Formula & Symmetry & Case & Functional & Volume per atom [A^3/atom] & measured \\
\hline
chalcopyrite zinc germanium arsenide & I-42d & +1.5% biaxial strain in the (001) plane & SevenNet-l3i5 (machine-learned potential) & 23.8 & unstrained ZnGeAs2 (I-42d): volume 22.40 Å³/atom (diffraction) \\